Calculations on TiMoGe$_2$Si$_2$ (space group C2) with GGA-PBE yield a mean distance between the molybdenum site and the 10 closest atoms of 2.728 Å.

With GGA-PBE, we obtain for MgScGaO$_4$ (space group R3m) (+4.5% uniaxial strain along [0001], other dimensions held) a strain energy per atom of 15.29 meV/atom and a uniaxial stress (tension positive) of 9.306 GPa.

Calculations on Na$_2$CuF$_4$ (space group P2$_1$/c) (+2% uniaxial strain along [010]) with GGA-PBE yield an atomic volume of 13.0 Å^3/atom. Experimentally, unstrained Na2CuF4 (P21/c) has a volume of 12.26 Å³/atom (diffraction).

With DFT-LDA, we obtain for α-titanium (space group P6$_3$/mmc) an average DOS within approximately ±0.2 eV of the Fermi level of 1.049 states/eV per atom.

With GGA-PBEsol, we obtain for IrPtNi6Si8 (space group Pm) (-2.4% biaxial strain in the (001) plane) a lattice parameter along the a axis of 5.073 Å, a b lattice parameter of 3.308 Å, a c of 11.70 Å, a calculated density of 8.155 g/cm^3, a mean nearest-neighbour distance of 2.284 Å and a minimum distance from Pt to its nearest neighbors of 2.350 Å.

Calculations on Li2CoV3O10 (space group Pm) with r2SCAN meta-GGA yield a largest single-site spin moment (m$_{max}$) of 2.860 μ_B.

Calculations on TaCrTe4 (space group P-6m2, #187) with rev-vdW-DF2 yield a spin polarization ratio near the Fermi energy of 34.22 % and a largest single-site spin moment (m$_{max}$) of 2.352 μ_B.

Calculations on a two-dimensional crystal of ordered Cd$_{0.5}$Zn$_{0.5}$Cl$_2$ (+2% biaxial strain in its plane) with PW91 yield an EA of 4.10 eV.

With GGA-PBE, we obtain for Ni$_4$AgAuSn$_2$ (space group P4/mmm) (+1.5% biaxial strain in the (001) plane, other dimensions held) an average DOS within approximately ±0.2 eV of the Fermi level of 0.586 states/eV per atom, a strain energy per atom of 5.510 meV/atom and a ⟨σ$_∥$⟩ (tension positive) of 3.894 GPa.

Calculations on silicon carbide (space group Imm2) (-1.5% biaxial strain in the (001) plane) with GGA-PBE yield an atomic volume of 10.8 Å^3/atom. When unstrained SiC (R3m) is measured, the volume is 10.34 Å³/atom (diffraction).

With GLLB-SC, we obtain for ordered HfSnSe$_{0.5}$S$_{3.5}$ (space group P1) a hole effective mass (harmonic mean over directions) of 0.552 mₑ.

Calculations on Al4GaInN6 (space group Cm) (ε_biax = +1.6% in the (100) plane) with HSE06@PBE yield a calculated band gap E$_g$ of 3.65 eV.

With r2SCAN meta-GGA, we obtain for Fe$_3$Co$_4$Ni$_5$ (space group Pmm2) a net magnetic moment μ of 1.56 μB per atom.

With GGA-PBE, we obtain for BC$_2$P (space group P222$_1$) a frequency of the lowest Γ-point optical mode (negative values denote imaginary frequencies) of 377.5 cm-1.

With HSE06@PBE, we obtain for ZrHfO4 (space group P-4m2) (-2% biaxial strain in the (001) plane) a calculated E$_g$^dir of 6.476 eV.

Calculations on copper monoselenide (space group P4$_2$/mmc) with PBEsol+D3 yield an average DOS within approximately ±0.2 eV of the Fermi level of 0.324 states/eV per atom and an average Fermi velocity of 7.913 10⁵ m/s.

With DFT-LDA, we obtain for simple cubic arsenic (remark: doubtful) an average DOS within approximately ±0.2 eV of the Fermi level of 0.395 states/eV per atom.

With GGA-PBEsol, we obtain for LaPbGe (space group P-6m2) an atomic volume of 28.7 Å^3/atom.

Calculations on Cd2AsBr (space group P3m1) (cell parameters taken from Cd2AsI) with PBE+D3(BJ) (remark: doubtful: the k-mesh, or the interpolation on it, may be too coarse) yield a second-order elastic constant C$_{11}$ of 41.42 GPa and a second-order elastic constant C$_{12}$ of 39.94 GPa.

Calculations on MoGe (space group P6/mmm) with optB88-vdW yield an atomic volume of 18.6 Å^3/atom.

Calculations on Sn3ZnO4 (space group R3m) (at 2 GPa) with DFT-LDA yield an atomic volume of 15.5 Å^3/atom.

Calculations on HfPdNi (space group Pnma) (at 10 GPa) with GGA-PBE yield a calculated band gap E$_g$ of 0.00 eV.

With DFT-LDA, we obtain for a two-dimensional crystal of arsenic selenide (+2.4% biaxial strain in its plane) (remark: without LO-TO splitting) a maximum zone-center phonon frequency (no LO-TO splitting) of 293 cm-1.

With GGA-PBEsol, we obtain for Ni$_6$PdIrSi$_8$ (space group Pm) a mean distance between the palladium site and the 10 closest atoms of 2.562 Å.